DFT results

We ran DFT-LDA on a sheet of W2S3Se (+1.5% uniaxial strain along a shortest lattice vector) and found that its resulting in-plane strain in the transverse direction is -0.305 %.

We ran DFT-LDA on an isolated sheet of Mo2Te3S (remark: doubtful) and found that its VBM depth below vacuum is 4.9 eV.

We ran MACE-MPA-0 (machine-learned potential) on Hf3N2 in R3m (+0.75% biaxial strain in the (0001) plane) and found that its mean atomic volume is 14 Å³ per atom.

We ran PBE+U on Pb2FeNb6O18 in R3 and found that its heat of formation is -2.7 eV atom⁻¹.

We ran rVV10 on Pd2TeSeS2 in P21 (at 8 GPa) and found that its a is 6.156 Å, its unit-cell edge length b is 6.087 Å, its unit-cell parameter c is 6.167 Å, its ρ_calc is 6.949 g/cm3, its average nearest-neighbor distance ⟨d_NN⟩ is 2.404 Å and its shortest bond length from S to its first coordination sphere is 2.281 Å.

We ran DFT (PBE) on cubic SrHfO3 in Pm-3m (remark: doubtful) and found that its hole effective mass m_h* harmonically averaged over directions is 1.285 m₀.

When In0.75Ga0.25P (P63mc) is measured, the band gap is 1.6 eV (nanostructure, 10 K, photoluminescence assigned to band-to-band emission). When In3GaP4 in Cm is calculated with HSEsol, the theoretical smallest direct gap is 1.167 eV.

When Ru4Ge3Pb in R3 is calculated with r2SCAN meta-GGA (remark: doubtful: it includes the strain energy of another functional's geometry), the heat of formation is 0.0 eV atom⁻¹.

When InGa2Al3N6 in P3m1 (under biaxial strain of -1.6% in the (11-20) plane) is calculated with DFT (PBEsol), the a is 3.170 Å, the unit-cell parameter c is 15.39 Å, the ρ_calc is 5.125 g/cm3, the average nearest-neighbor distance ⟨d_NN⟩ is 1.910 Å, the shortest bond length from N to its first coordination sphere is 1.858 Å and the maximum distance from N to its first-shell neighbors is 2.154 Å.

Measurements on unstrained Pt5Se4 (P21/c) find a volume of 18.35 Å³/atom (diffraction). When Pt5Se4 in P21/c (under biaxial strain of -1.5% in the (001) plane) is calculated with r2SCAN meta-GGA, the mean atomic volume is 19 Å³ per atom.

We ran DFT (PBE) on Fe3Co2Pd5 in C2/m (under biaxial strain of -0.8% in the (100) plane) and found that its maximum distance from Co to its first-shell neighbors is 2.701 Å and its lattice strain Δd/d_0 of the (100) planes is 0.670 %.

When unstrained SiO2 (P42/mnm) is measured, the optical gap is 8.75 eV (single crystal, 290 K, optical absorption threshold). We ran DFT (PBE) on high quartz (SiO2) (under biaxial strain of +0.8% in the (0001) plane) and found that its theoretical smallest direct gap is 6.047 eV.